First-principles data

formula, symmetry, measured, method, average volume per atom [Å³ per atom]
CuO6PoSr2, "I4/m, no. 87", -, r²SCAN, 13.2
Co2CrPd6, "Fmmm, no. 69", -, r²SCAN, 14.1
KBeScF6, P21/m, -, r²SCAN, 11.8
GeTaTe6, "C2/m, no. 12", -, r²SCAN+rVV10, 29.2
Na2PdIBr6, P1, -, r²SCAN+rVV10, 30.8
C15H11BrO3S, "P-1, no. 2", -, r²SCAN+rVV10, 10.4
CoNbTe5, "Cmcm, no. 63", -, r²SCAN+rVV10, 26.0
Cu8Zn3, C2/m, -, r²SCAN, 12.0
BeLiRbTe2, "I-4m2, no. 119", -, r²SCAN+rVV10, 26.9
Al4RhSc5, "P4/mmm, no. 123", -, r²SCAN, 18.7
LiAu3ZrTe4, P-43m, -, r²SCAN+rVV10, 28.5
OPb, "Aem2, no. 39", "OPb (P4/nmm): volume 19.65 Å³/atom (30 K, diffraction)", r²SCAN+rVV10, 18.7
Pu2Se6Tl2U, "C2/m, no. 12", -, r²SCAN+rVV10, 32.0
AlPd4V, "P4/mmm, no. 123", -, r²SCAN, 14.5
GaY2Zn3, "Pmm2, no. 25", -, r²SCAN, 20.0
N2PuSr, "R-3m, no. 166", -, r²SCAN, 16.5
Ge6Mn6Sc, "P6/mmm, no. 191", volume 14.33 Å³/atom (diffraction), r²SCAN, 14.2
Fe2IrZn, "P4/mmm, no. 123", -, r²SCAN, 13.0
Bi3PtSn, "C2/m, no. 12", -, r²SCAN+rVV10, 28.6
Ga3MgSc4, "R-3m, no. 166", -, r²SCAN, 19.4
Al3Au6Sr, "P1, no. 1", -, r²SCAN, 20.2
Ca3FeO6Rh, "R-3c, no. 167", volume 11.94 Å³/atom (diffraction), r²SCAN+U, 11.8
NSi6V10, "P-31m, no. 162", -, r²SCAN, 12.3
LaY2Mg3RhIr2, Amm2, -, r²SCAN, 21.1
AlO4P, "C2, no. 5", volume 15.72 Å³/atom (diffraction), r²SCAN, 16.2
Sc5Sb3N, P63/mcm, -, r²SCAN, 20.0
FSe2SrY, "P4/nmm, no. 129", -, r²SCAN, 24.3
H12MoN4O4Pd, "I4_1/amd, no. 141", volume 9.84 Å³/atom (diffraction), r²SCAN+rVV10, 9.6
RuSc3, "Immm, no. 71", -, r²SCAN, 20.4
C7H6INO4S, "P2_1/c, no. 14", -, r²SCAN+rVV10, 11.8
As2CaP, "P-1, no. 2", -, r²SCAN, 22.4
AuBi3Ni, "C2/m, no. 12", -, r²SCAN, 24.4